With HISS, we obtain for a ruthenium dopant on an iron site (RuFe) (site 2 of 2) in triclinic LiFeO$_3$ (P1, no. 1) (1 in 6) (remark: not the ground state; doubtful) a theoretical widest gap near the Fermi level of 2.076 eV.
With DSH, we obtain for monoclinic NiBiF$_5$ (C2/c, no. 15) (remark: not the ground state) a theoretical widest gap near the Fermi level of 7.385 eV, a theoretical gap between filled and empty levels of 7.385 eV and a largest spin moment on one atom of 1.869 μB.
Calculations on Ge3Si (Pmma) with BEEF-vdW yield a theoretical widest gap near the Fermi level of 0.363 eV and a theoretical gap between filled and empty levels of 0.363 eV.
Calculations on a neutral Au vacancy in Fr4AuCl3 (Cmmm) (32-atom cell) with HSE06 yield a theoretical widest gap near the Fermi level of 2.916 eV, a theoretical gap between filled and empty levels of 0.485 eV, a net spin moment of the cell of 1 μB and a largest spin moment on one atom of 0.022 μB.
Calculations on a neutral vacant tellurium site (VTe) (next to 4 Zn) in orthorhombic HgZn$_3$STe$_3$ (Amm2, no. 38) (32-atom cell) with HSE03 yield a theoretical widest gap near the Fermi level of 0.744 eV and a theoretical gap between filled and empty levels of 0.744 eV.
With r²SCAN, we obtain for a neutral Se vacancy (site 3 of 3) in Pb8Se5Te3 (R-3m) (48-atom cell) a theoretical widest gap near the Fermi level of 0.427 eV and a theoretical gap between filled and empty levels of 0.377 eV.
Calculations on wurtzite-derived beryllium silicon nitride with TM yield a theoretical widest gap near the Fermi level of 5.101 eV and a theoretical gap between filled and empty levels of 5.101 eV.
With r²SCAN, we obtain for a ruthenium dopant on a silicon site (RuSi) in orthorhombic silicon(IV) sulfide (Ibam, no. 72) (1 in 16) a theoretical widest gap near the Fermi level of 0.860 eV and a theoretical gap between filled and empty levels of 0.860 eV.
Calculations on an indium dopant on a cadmium site (InCd) (site 2 of 3) in triclinic Cd$_3$Zn$_3$SeTe$_5$ (P1, no. 1) (1 in 6) with HSE06 yield a theoretical widest gap near the Fermi level of 0.998 eV and a theoretical gap between filled and empty levels of 0.000 eV.
Calculations on a niobium dopant on a rhenium site (NbRe) in rhombohedral SrReF$_6$ (R-3, no. 148) (1 in 4) with DD-PBE0 (remark: doubtful) yield a theoretical widest gap near the Fermi level of 5.625 eV.
Calculations on an arsenic dopant on a tellurium site (AsTe) in monoclinic Zn$_3$Se$_2$Te (Cc, no. 9) (16.7% As) with HSE06 yield a theoretical widest gap near the Fermi level of 2.066 eV and a theoretical gap between filled and empty levels of 0.000 eV.
With PBEsol+SOC, we obtain for a calcium dopant on a lanthanum site (CaLa) (19-fold site) in monoclinic La$_2$Ti$_2$SiO$_9$ (C2/m, no. 12) (1 in 4) a theoretical widest gap near the Fermi level of 1.911 eV and a theoretical gap between filled and empty levels of 0.526 eV.
Calculations on a neutral S vacancy (2-fold site) in ThP2S6 (P42/m) (36-atom cell) with r²SCAN yield a theoretical widest gap near the Fermi level of 2.492 eV and a theoretical gap between filled and empty levels of 2.492 eV.
In the lab, undoped BeS (F-43m) shows a band gap of 5.5 eV. With optB88-vdW, we obtain for Sn substituting for S in zinc-blende BeS (F-43m) (1 in 16) a theoretical widest gap near the Fermi level of 1.541 eV and a theoretical gap between filled and empty levels of 0.000 eV.
With DD-PBE0, we obtain for rhombohedral RbCrSe$_2$ (R-3m, no. 166) a theoretical widest gap near the Fermi level of 1.526 eV, a theoretical gap between filled and empty levels of 1.526 eV and a largest spin moment on one atom of 3.133 μB.
With DD-RSH-CAM, we obtain for a barium dopant on a cesium site (BaCs) in tetragonal CsKCl$_2$F$_2$ (I4mm, no. 107) (1 in 5) a theoretical widest gap near the Fermi level of 5.411 eV, a theoretical gap between filled and empty levels of 5.411 eV, a net spin moment of the cell of 1 μB and a largest spin moment on one atom of 0.484 μB.
With HSE06+D3(BJ), we obtain for neutral interstitial lithium (Li$_{i}$) in triclinic HfZr$_3$S$_6$Se$_2$ (P1, no. 1) (24-atom cell) a theoretical widest gap near the Fermi level of 1.001 eV and a theoretical gap between filled and empty levels of 0.000 eV.
With HSE06, we obtain for triclinic NiBiAsO$_5$ (P-1, no. 2) a theoretical widest gap near the Fermi level of 4.284 eV, a theoretical gap between filled and empty levels of 4.284 eV and a largest spin moment on one atom of 1.762 μB.
With HSE06, we obtain for a neutral thallium-on-iodine antisite (TlI) (site 1 of 2) in rhombohedral K$_2$ScTlI$_6$ (R3, no. 146) (30-atom cell) a theoretical widest gap near the Fermi level of 2.122 eV, a theoretical gap between filled and empty levels of 0.000 eV, a net spin moment of the cell of 0.000 μB and a largest spin moment on one atom of 0.204 μB.
Calculations on rhombohedral In$_7$AlAs$_8$ (R3m, no. 160) with HSEsol yield a theoretical widest gap near the Fermi level of 0.455 eV and a theoretical gap between filled and empty levels of 0.455 eV.
With HSE06, we obtain for a neutral vacant zinc site (VZn) in rhombohedral Cs$_4$ZnAs$_2$ (R-3m, no. 166) (28-atom cell) a theoretical widest gap near the Fermi level of 0.698 eV and a theoretical gap between filled and empty levels of 0.660 eV.
Calculations on a neutral vacant chlorine site (VCl) (site 2 of 7) in triclinic TlBi$_2$Cl$_7$ (P-1, no. 2) (40-atom cell) with HSE06 yield a theoretical widest gap near the Fermi level of 1.998 eV, a theoretical gap between filled and empty levels of 1.681 eV, a net spin moment of the cell of 1 μB and a largest spin moment on one atom of 0.386 μB.
Calculations on a platinum dopant on a copper site (PtCu) in trigonal CsCu$_3$O$_2$ (P-3m1, no. 164) (11.1% Pt) with PBEsol (remark: doubtful: the moment doesn't fit the electron count, so bands are partly filled on this k-mesh) yield a theoretical widest gap near the Fermi level of 1.232 eV and a theoretical gap between filled and empty levels of 0.000 eV.
As measured, undoped Gd2Sn2O7 (Fd-3m) has a band gap of 4.9 eV (experimental value quoted from Pei et al.). With HSE06, we obtain for C substituting for O (next to 4 Gd) in Gd2Sn2O7 (Fd-3m) (1 in 28) (remark: doubtful) a theoretical widest gap near the Fermi level of 1.379 eV.
Calculations on triclinic InGa$_2$TeSe$_2$ (P1, no. 1) with HSE06+D3(BJ) yield a theoretical widest gap near the Fermi level of 1.177 eV and a theoretical gap between filled and empty levels of 1.177 eV.
Calculations on a phosphorus dopant on a selenium site (PSe) (site 3 of 4) in trigonal MgCd$_5$Se$_4$Te$_2$ (P3m1, no. 156) (1 in 12) with HSE06 yield a theoretical widest gap near the Fermi level of 1.313 eV and a theoretical gap between filled and empty levels of 0.000 eV.
With RS-DDH+SOC, we obtain for a mercury dopant on a cadmium site (HgCd) (site 3 of 3) in monoclinic MgCd$_3$Zn$_4$O$_8$ (Pm, no. 6) (1 in 6) a theoretical widest gap near the Fermi level of 2.099 eV and a theoretical gap between filled and empty levels of 2.099 eV.
Calculations on a cobalt dopant on a palladium site (CoPd) in monoclinic Rb$_2$PdCl$_4$F$_2$ (C2/m, no. 12) (1 in 4) with RS-DDH (remark: doubtful) yield a theoretical widest gap near the Fermi level of 2.119 eV.
Calculations on Cs2PdSeTe (Imm2) with r²SCANh yield a theoretical widest gap near the Fermi level of 1.694 eV and a theoretical gap between filled and empty levels of 1.694 eV.
With HSE06, we obtain for monoclinic MgHg$_5$SeTe$_5$ (Cm, no. 8) a theoretical widest gap near the Fermi level of 0.257 eV and a theoretical gap between filled and empty levels of 0.257 eV.
With PBEsol, we obtain for a neutral Ga vacancy (site 3 of 4) in Ga6PAs5 (R3) (24-atom cell) a theoretical widest gap near the Fermi level of 0.324 eV and a theoretical gap between filled and empty levels of 0.000 eV.
With PBE0, we obtain for Cu substituting for Ca in Ca2Ga2O5 (Ima2) (1 in 8) a theoretical widest gap near the Fermi level of 4.104 eV, a theoretical gap between filled and empty levels of 4.104 eV, a net spin moment of the cell of 1 μB and a largest spin moment on one atom of 0.750 μB.